Calculated properties

Formula  Space group  System  experiment  Method  Volume [Å³/atom]
Ta3AlC2  P63/mmc  -1% uniaxial strain along [1-100]  unstrained Ta3AlC2 (P63/mmc): volume 13.32 Å³/atom (293 K, diffraction)  GGA-PBE  13.3
Sr2TiNbO6  No. 123  biaxial ε_∥ = +0.8%, (110) plane  -  GGA-PBEsol  12.6
HfWSe5  Pmn21  at 2.5 GPa  -  PET-MAD-S 1.6 (machine-learned potential)  29.1
Li9Sn4  No. 194  -  -  PET-MAD-S 1.6 (machine-learned potential)  18.9